First-principles data

- CdZnS$_{2}$ [P$\bar{4}$m2]: PBEsol on HSE06 bands+SOC (remark: doubtful) electron mobility (directional average, 300 K) 404.6 cm²/Vs, mobility of electrons within the basal plane at T = 300 K 406.7 cm²/Vs, c-axis component of the electron mobility tensor at 300 K 400.5 cm²/Vs, mean μ$_{e}$ in the strained plane at 300 K 406.7 cm²/Vs, μ$_{e}$ at 300 K (⊥ strained plane) 400.5 cm²/Vs, directionally averaged hole mobility at 300 K 44.72 cm²/Vs
- cubic boron arsenide: PBEsol on HSE06 bands+SOC electron mobility (directional average, 300 K) 1353 cm²/Vs, directionally averaged hole mobility at 300 K 2124 cm²/Vs
- rutile germania, -2.4% equibiaxial strain in (001): PBEsol on HSE06 bands+SOC electron mobility (directional average, 300 K) 424.7 cm²/Vs, mean μ$_{e}$ in the strained plane at 300 K 369.8 cm²/Vs, μ$_{e}$ at 300 K (⊥ strained plane) 534.6 cm²/Vs
- zinc-blende GaAs [F-43m], at 4 GPa: PBEsol on HSE06 bands+SOC electron mobility (directional average, 300 K) 3861 cm²/Vs, directionally averaged hole mobility at 300 K 485.9 cm²/Vs; vs lab value: GaAs (F-43m) at ambient pressure: hole mobility = 450 cm²/(V s) (295 K, Hall mobility); GaAs (ZnS type, F-43m) at ambient pressure: electron mobility = 8500 cm²/(V s)
- zinc-blende CdTe [F-43m], +2% biaxial strain in the (001) plane: PBEsol on HSE06 bands+SOC electron mobility (directional average, 300 K) 1291 cm²/Vs, mean μ$_{e}$ in the strained plane at 300 K 1285 cm²/Vs, μ$_{e}$ at 300 K (⊥ strained plane) 1303 cm²/Vs, directionally averaged hole mobility at 300 K 139.0 cm²/Vs, hole mobility at 300 K averaged over directions in the strained plane 115.4 cm²/Vs, hole mobility μ$_{h}$ normal to the plane of strain at 300 K 186.3 cm²/Vs; vs lab value: CdTe (F-43m): hole mobility = 100 cm²/(V s) (300 K, undoped); unstrained CdTe (F-43m): electron mobility = 1050 cm²/(V s) (295 K)
- 3C-silicon carbide, pressurized to 10 GPa: PBEsol on HSE06 bands+SOC electron mobility (directional average, 300 K) 2194 cm²/Vs, directionally averaged hole mobility at 300 K 157.0 cm²/Vs; vs lab value: SiC (3C, F-43m) at ambient pressure: electron mobility = 1000 cm²/(V s) (low field); SiC (β (cubic), F-43m) at ambient pressure: hole mobility = 50 cm²/(V s)
- gallium antimonide, pressurized to 4 GPa: PBEsol on HSE06 bands+SOC electron mobility (directional average, 300 K) 1283 cm²/Vs, directionally averaged hole mobility at 300 K 1220 cm²/Vs; vs lab value: GaSb (cubic, F-43m) at ambient pressure: electron mobility = 4000 cm²/(V s) (300 K); GaSb (zincblende, F-43m) at ambient pressure: hole mobility = 1000 cm²/(V s)
- zinc-blende AlP [F-43m], +1% biaxial strain in the (001) plane: PBEsol on HSE06 bands+SOC electron mobility (directional average, 300 K) 619.2 cm²/Vs, mean μ$_{e}$ in the strained plane at 300 K 778.9 cm²/Vs, μ$_{e}$ at 300 K (⊥ strained plane) 299.9 cm²/Vs, directionally averaged hole mobility at 300 K 150.1 cm²/Vs, hole mobility at 300 K averaged over directions in the strained plane 139.8 cm²/Vs, hole mobility μ$_{h}$ normal to the plane of strain at 300 K 170.9 cm²/Vs; vs lab value: unstrained AlP (zincblende, F-43m): electron mobility = 80 cm²/(V s) (300 K, high-purity)
- GaBP$_{2}$ [R3m], +1% equibiaxial strain in (0001): PBEsol on HSE06 bands+SOC electron mobility (directional average, 300 K) 421.5 cm²/Vs, mean μ$_{e}$ in the strained plane at 300 K 407.1 cm²/Vs, μ$_{e}$ at 300 K (⊥ strained plane) 450.1 cm²/Vs, directionally averaged hole mobility at 300 K 509.3 cm²/Vs, hole mobility at 300 K averaged over directions in the strained plane 646.7 cm²/Vs, hole mobility μ$_{h}$ normal to the plane of strain at 300 K 234.6 cm²/Vs
- rhombohedral aluminium carbide, pressurized to 4 GPa: PBEsol on HSE06 bands+SOC electron mobility (directional average, 300 K) 273.9 cm²/Vs, mobility of electrons within the basal plane at T = 300 K 339.9 cm²/Vs, c-axis component of the electron mobility tensor at 300 K 141.8 cm²/Vs, directionally averaged hole mobility at 300 K 22.24 cm²/Vs, μ$_{h}$ (⊥ c, 300 K) 28.04 cm²/Vs
- ScInYN$_{3}$ [P3m1]: PBEsol on HSE06 bands+SOC electron mobility (directional average, 300 K) 173.8 cm²/Vs, mobility of electrons within the basal plane at T = 300 K 180.1 cm²/Vs, c-axis component of the electron mobility tensor at 300 K 161.3 cm²/Vs, directionally averaged hole mobility at 300 K 113.3 cm²/Vs, μ$_{h}$ (⊥ c, 300 K) 98.83 cm²/Vs, hole mobility along the c axis at 300 K 142.1 cm²/Vs
- rock-salt SrS [Fm-3m], +1% uniaxial strain along [001]: PBEsol on HSE06 bands+SOC electron mobility (directional average, 300 K) 53.97 cm²/Vs, μ$_{n}$ (∥ stress, 300 K) 55.03 cm²/Vs, μ$_{n}$ (⊥ stress, avg., 300 K) 53.44 cm²/Vs
- Mg$_{3}$ZnO$_{4}$ [P4/mmm], -1.6% equibiaxial strain in (001): PBEsol on HSE06 bands+SOC electron mobility (directional average, 300 K) 231.3 cm²/Vs, mean μ$_{e}$ in the strained plane at 300 K 245.1 cm²/Vs, μ$_{e}$ at 300 K (⊥ strained plane) 203.9 cm²/Vs
- BeO [P42/mnm]: PBEsol on HSE06 bands+SOC electron mobility (directional average, 300 K) 449.7 cm²/Vs, mobility of electrons within the basal plane at T = 300 K 420.6 cm²/Vs, c-axis component of the electron mobility tensor at 300 K 507.8 cm²/Vs
- zinc(II) oxide, +0.5% equibiaxial strain in (0001): PBEsol on HSE06 bands+SOC electron mobility (directional average, 300 K) 300.2 cm²/Vs, mean μ$_{e}$ in the strained plane at 300 K 324.8 cm²/Vs, μ$_{e}$ at 300 K (⊥ strained plane) 250.9 cm²/Vs; vs lab value: unstrained ZnO (wurtzite, P63mc): electron mobility = 200 cm²/(V s) (bulk)
- K2Te [Fm-3m], at 3 GPa: PBEsol on HSE06 bands+SOC electron mobility (directional average, 300 K) 100.6 cm²/Vs